{"formula": "Ca4GeSe5", "sg": "I4, No. 79", "xc": "PET-OMAD-S (machine-learned potential)", "shear modulus (Hill average) [GPa]": 30.87, "Young's modulus (Hill average) [GPa]": 76.14, "elastic constant C11 [GPa]": 107.1, "elastic constant C12 [GPa]": 24.57, "elastic constant C13 [GPa]": 14.21, "elastic constant C33 [GPa]": 108.7}
{"formula": "HgZnSeTe", "sg": "P-4m2", "case": "Li substituting for Zn (next to 4 Se), 1 in 8", "xc": "DFT (PBEsol)", "substitution energy [eV]": -0.50}
{"formula": "ZnSnS2", "sg": "Cm, No. 8", "xc": "rVV10", "remark": "doubtful: it relaxed to a cell whose proportions differ from the given one's by over 8%", "electron effective mass [electron masses]": 0.29}
{"formula": "Hg3Cd3SeTe5", "sg": "Cm, No. 8", "xc": "HSE06 hybrid DFT", "calculated widest gap near the Fermi level [eV]": 0.420, "calculated gap between filled and empty levels [eV]": 0.420}
{"formula": "NbTa3P4", "sg": "Imm2, No. 44", "xc": "PET-OMat-S (machine-learned potential)", "formation energy [eV per atom]": -0.94}
{"formula": "RhKF6", "sg": "R-3m, No. 166", "case": "(11-20) surface plane, thickness t = 11.3 Å", "xc": "HSE06 hybrid DFT", "magnetic moment [μB per atom]": 0.25}
{"formula": "AgNi2VS4", "sg": "P-42m", "case": "Cd substituting for V, 1 in 4", "xc": "HSEsol", "net spin moment of the cell [μB]": 11, "largest spin moment on one atom [μB]": 1.304}
{"formula": "BaAl2O4 (barium monoaluminate)", "sg": "P6322, No. 182", "case": "H_O (5-fold site), 1 of 24 replaced", "xc": "DD-RSH-CAM", "calculated widest gap near the Fermi level [eV]": 5.189, "calculated gap between filled and empty levels [eV]": 2.057, "net spin moment of the cell [μB]": 1, "largest spin moment on one atom [μB]": 0.027, "measured": "BaAl2O4 (P63): optical gap = 6.5 eV (roughly, at 10 K, by ultraviolet excitation spectroscopy, on a powder)"}